Simulation summary

monoclinic YNi (P2_1/m) was studied in HSEsol (remark: doubtful: it relaxed to a cell whose proportions differ from the given one's by over 8%), where its computed VBM–CBM gap equals 0.00 eV. InAlPSb (P2221) was studied in LDA, where its computed VBM–CBM gap equals 0.30 eV. Measurements on unstrained YCuO2 (phase not stated) find an optical gap of 3.5 eV. hexagonal delafossite YCuO2 (shear strain of +3.6% between the [11-20] and [1-100] directions) was studied in GLLB-SC, where its computed VBM–CBM gap equals 4.85 eV. Within HISS, triclinic ZnCd2Al2Te6 (P1) is found to have a computed VBM–CBM gap of 2.57 eV. Experimentally, Si (P63/mmc) has a band gap of 1.2 eV (4-layer polytype, optical transmission). Within LDA, hexagonal diamond Si (P63/mmc) is found to have a computed VBM–CBM gap of 0.27 eV. Within r2SCAN, SrLaLiSSe2 (Cmcm) is found to have a computed VBM–CBM gap of 2.22 eV. Measurements on unstrained BeS (F-43m) find a band gap of 5.5 eV. zinc-blende BeS (F-43m) (+2% biaxial strain in the (111) plane) was studied in HSE06, where its computed VBM–CBM gap equals 4.10 eV. In experiments on LaZnPO (phase not stated), the optical gap is 1.7 eV (direct allowed; weak absorption tail below 3 eV, assigned with bulk data and calculations, optical absorption). Within HSE03, rhombohedral LaZnPO (R-3m) is found to have a computed VBM–CBM gap of 1.82 eV. Within HSE06, hexagonal ScGaO3 (P6_3/mmc) is found to have a computed VBM–CBM gap of 4.70 eV. monoclinic NaY2AgSe4 (P2/m) was studied in HLE17, where its computed VBM–CBM gap equals 2.33 eV. Within HSE06, monoclinic SnGeSi2O8 (C2/m) is found to have a computed VBM–CBM gap of 4.68 eV. orthorhombic Cd3STe2 (Imm2) was studied in LDA (VWN), where its computed VBM–CBM gap equals 0.27 eV. Within B3LYP, rhombohedral HgCd3STe3 (R3m) is found to have a computed VBM–CBM gap of 0.88 eV. Ce2O2Se (P-3m1) (on the lattice of Ce2O2S) was studied in r2SCAN (remark: doubtful: the cell isn't fully relaxed), where its computed VBM–CBM gap equals 0.00 eV. trigonal InAl2N3 (P3m1) (at 3 gigapascals) was studied in HSE06, where its computed VBM–CBM gap equals 2.37 eV. orthorhombic Ga2Se2Te (Immm) was studied in HISS, where its computed VBM–CBM gap equals 0.00 eV. Within HISS, tetragonal W2Ni (I4/mcm) is found to have a computed VBM–CBM gap of 0.00 eV. Within r2SCAN, trigonal NaInSe2 (P-3m1) is found to have a computed VBM–CBM gap of 1.64 eV. When NbSiAs (P4/nmm) is measured, the band gap is 0 eV (a metal, no gap). tetragonal NbSiAs (P4/nmm) was studied in HSE03, where its computed VBM–CBM gap equals 0.00 eV. HfSn2S6 (P-31m) was studied in HSE06+D3(BJ), where its computed VBM–CBM gap equals 1.39 eV. orthorhombic HfPb2GeO8 (Cmm2) (at the lattice parameters of HfSn2GeO8) was studied in PBEsol, where its computed VBM–CBM gap equals 0.89 eV. In experiments on unstrained BaTiO3 (perovskite, P4mm), the band gap is 3.3 eV (approximate). Within HSE06, rhombohedral BaTiO3 (R3m) ((0001) plane strained biaxially by +0.8%) is found to have a computed VBM–CBM gap of 4.01 eV. In the lab, CuCNS (R3m) shows a band gap of 3.6 eV (beta, hexagonal (rhombohedral), powder, UV-visible absorption). 3R β-CuCNS was studied in HSE06, where its computed VBM–CBM gap equals 3.40 eV. Within r2SCAN0, triclinic CsHgBiBr3Cl3 (P1) is found to have a computed VBM–CBM gap of 4.74 eV. Within PBEsol, orthorhombic Ag2HgGeS2Se2 (Fmm2) (at the lattice parameters of Ag2HgSnS2Se2) is found to have a computed VBM–CBM gap of 0.00 eV. In the lab, Ga0.75In0.25Sb (alloy, F-43m) shows a band gap of 0.5 eV (polycrystal, 300 K, electrical and optical). Within CAM-B3LYP, rhombohedral InGa3Sb4 (R3m) is found to have a computed VBM–CBM gap of 2.44 eV. Within PBEsol, hexagonal LaN (P6_3/mmc) is found to have a computed VBM–CBM gap of 0.00 eV. orthorhombic In2Ga3P2As3 (Imm2) ((001) plane strained biaxially by -2%) was studied in HSE06, where its computed VBM–CBM gap equals 1.17 eV. Within PBEsol+U, MgSeO4 (Cmcm) is found to have a computed VBM–CBM gap of 3.23 eV. orthorhombic TaMo5 (Cmmm) ((001) biaxial strain, ε∥ = +2%, ε⊥ = 0) was studied in r2SCAN+SOC, where its computed VBM–CBM gap equals 0.00 eV. CoNi (Pm-3m) was studied in r2SCAN+SOC, where its computed VBM–CBM gap equals 0.00 eV. Within r2SCAN, AgCu (R-3m) (on the lattice of PtCu) is found to have a computed VBM–CBM gap of 0.00 eV.